DFT results

## FHPb [F-43m]
DFT-PBEsol results
mass per unit volume: 7.755 g/cc
mean nearest-neighbour (NN) spacing: 2.509 Å
cell parameter a: 5.795 Å
avg. NN distance at the Pb site (8 neighbors): 2.509 Å

## elpasolite Cl6Cs2InNa
DFT-PBEsol results
total (electronic + ionic) dielectric constant: 8.6

## BP [P63mc], at 10 GPa
DFT-PBE results
remark: without LO-TO splitting
highest-frequency Γ mode without LO–TO splitting: 842 cm-1
expt.: BP (zinc blende, F-43m) at ambient pressure: highest zone-centre phonon 794 cm⁻¹ (300 K, Raman scattering)

## GeSi7C8 [R3m], +1.6% biaxial strain in the (0001) plane, other dimensions held
PET-OMat-S (machine-learned potential) results
strain energy E_s: 9.099 meV/atom
average in-plane stress (σ_xx + σ_yy)/2 (tensile > 0): 8.223 GPa